Simulation summary

formula	space group	system	lab value	theory	remark	result
CrRh3	P-6m2	(11-20) surface, 5.3 Å film	-	r²SCAN+rVV10	doubtful: it includes the strain energy of another functional's geometry	specific surface energy 3.19 J/m²
Cd4 Hg1 S4 Se1	R3m	-	-	N12	-	electron effective mass 0.09 m₀
Cu1 Se1 Tl1	P4/nmm	neutral Se-on-Tl antisite defect (Se_Tl), 24-atom simulation cell, with respect to the elemental phases	-	rev-vdW-DF2	-	defect formation energy 0.50 eV
Ba1 Cu2 Hf1 Se4(100) slab	I222	film thickness 12.6 Å	-	MACE-MPA-0 (machine-learned potential)	-	specific surface energy 0.32 J/m²
Al2 Cu1 Li1 Se4	I4̄2m	Ge at the Al position (Ge_Al), 1-in-8 replacement	-	r²SCAN	-	a-axis length 5.550 Å; lattice constant c 11.61 Å; average of the 4 shortest interatomic distances from the doping site 2.545 Å; change in average atomic volume 1.202 %
Pt1 Si2 Ti1	Pmn2₁	Ga at the Si position (Ga_Si) (next to 4 Pt, 3 Si and 3 Ti), 1-in-16 replacement	-	GGA-PBEsol	-	DOS within ~0.4 eV of E_F 0.474 states/eV per atom
Hg2Zn2S3Te	P3m1	(11-20) surface, 8.1 Å film	-	HISS	-	calculated electronic band gap 2.11 eV
In2HfSe3	P21/m	Pb substituting for In (6-fold site), 1 in 8	-	rVV10	-	substitution energy 0.52 eV
Ge1 S4 Se4 Sn3	-	neutral S-on-Se antisite defect (S_Se) (site 3 of 4) in a sheet, 36-atom simulation cell, with respect to the elemental phases	-	SCAN+rVV10	doubtful: it includes the strain energy of another functional's geometry	defect formation energy -0.27 eV
AgCd2TlS4	I-42m	-	-	LDA	-	calculated max. energy gap near E_F 0.468 eV; calculated energy gap between occupied and unoccupied states 0.000 eV
I7 Nb3 Te1	P3m1	two-dimensional (2D) nanosheet, layer count 1	-	LDA	doubtful	electron affinity χ 4.38 eV
Cd1 O1	I4/mcm	-	Cd1 O1 (Fm-3m): volume 12.95 Å³/atom (diffraction)	HSE	-	volume 17.2 Å³ per atom
C3 Ge1 Si3 Sn1	P1	neutral Sn self-interstitial (Snᵢ), 32 atoms/cell	-	TASK	-	DOS within ~0.4 eV of E_F 0.106 states/eV per atom
As2 Ga4 P1 Sb1	P4̄2m	neutral As-on-Sb antisite defect (As_Sb), 32 atoms/cell	-	HSE	-	average outward breathing displacement of the defect's nearest neighbours -0.124 Å; largest host-atom relaxation distance 0.124 Å
Al1 F5 Tl2	I4mm	-	Al1 F5 Tl2 (Cmcm): volume 19.32 Å³/atom (diffraction)	rev-vdW-DF2	-	volume 19.5 Å³ per atom
Ge1 Rh2 Zn1(110) slab	Fm3̄m	film thickness 8.4 Å	-	HSE12s	-	calculated electronic band gap 0.00 eV